LiCa₂LaTi₄O₁₂ (space group I4/mmm), at a pressure of 4 GPa by TASK -> calculated bandgap 2.92 eV
SnCSi₆ (space group R3m) by GFN1-xTB (tight binding) (remark: without LO-TO splitting) -> highest optical phonon frequency at Γ 503 cm^-1
Sr₂TiN₂Br₂ (space group I4/mmm), at a pressure of 5 GPa by HSE06 -> calculated bandgap 1.08 eV
WO₃ (space group Pm3̄m), -0.5% equibiaxial strain in (001) by PBE (remark: doubtful) -> hole effective mass mh* harmonically averaged over directions 1.738 m_e
1T-HfS₂, +3% biaxial strain in (0001), no Poisson relaxation by PBE -> average electron effective mass 0.72 m_e
Sr6Co2Rh3O15 (space group R32) by PBE+U -> magnetization M 0.12 Bohr magnetons per atom
Ti2V2Si3Ni (space group Pm) by PBE -> cell volume per atom 14.0 Å3/atom
YCrF₇ (space group P2₁) by PBE+U -> ΔHf -3.48 eV per atom
BaSrTi2O6 (space group P4/mmm) by r²SCAN -> cell volume per atom 12.4 Å3/atom
Hf₂ZrSnS₈ (space group I4̄2m) by PET-MAD-S 1.6 (machine-learned potential) -> cell volume per atom 20.9 Å3/atom
AuAgIn₂Sn₆ (space group C2) by PET-OMat-S (machine-learned potential) -> ΔHf -0.05 eV per atom
ordered Sn₀.₅Si₀.₅O₂ (space group P2), lattice fixed to that of TiSiO₄ by HSE06 -> calculated bandgap 4.62 eV
AuCu₂AsSe₃S (space group Cm) by PBE -> calculated bandgap 0.00 eV
zinc-blende GaAs (space group F4̄3m), +0.75% equibiaxial strain in (001) by PET-OMat-S (machine-learned potential) -> strain energy 0.760 meV atom⁻¹, average in-plane stress (tensile positive) 0.709 GPa
nitratine (NaNO₃) (space group R3̄c) by PET-MAD-S 1.6 (machine-learned potential) -> cell volume per atom 12.2 Å3/atom; vs experiment: volume 12.28 Å³/atom (diffraction)
Na₂NiO₂ (space group Cmc2₁) by PBE -> lattice constant a 2.851 angstrom, b 10.17 angstrom, unit-cell parameter c 8.418 angstrom, D_calc 3.720 g/cc, ⟨dNN⟩ 2.076 angstrom, minimum nearest-neighbour distance for Ni 1.898 angstrom; vs experiment: a = 2.82, b = 10.14, c = 8.28 Å (diffraction, on the paper's own axes)
AlB₄N₅ (space group Cm), at a pressure of 12 GPa by HSE06@PBE -> calculated bandgap 3.30 eV
TiCoAgAl (space group P4mm), -3.6% equibiaxial strain in (001) by MACE-MPA-0 (machine-learned potential) (remark: without LO-TO splitting) -> highest optical phonon frequency at Γ 292 cm^-1
Hf₂PtS₅Se, 2D sheet, in-plane uniaxial ε = +2%, ⊥ shortest lattice translation by BLYP (remark: doubtful) -> ionization energy 5.71 eV
Zr5CrN6 (space group Pmmm) by r²SCAN -> magnetization M 0.23 Bohr magnetons per atom
In₆GaSbAs₆ (space group R3m) by WC -> cell volume per atom 28.8 Å3/atom
Co2SO6 (space group P42/mnm) by PBE+U -> cell volume per atom 9.1 Å3/atom
GaBNP (space group Amm2) by r2SCAN+rVV10 (remark: doubtful) -> density of states within about 0.4 eV of the Fermi energy 0.086 states/eV per atom
Ge₃Hf₃N₈ (space group Cc) by PBE -> D_calc 6.864 g/cc, ⟨dNN⟩ 1.909 angstrom, lattice constant a 8.537 angstrom, b 15.15 angstrom, unit-cell parameter c 6.476 angstrom, lattice parameter β (conventional cell) 90.75 degrees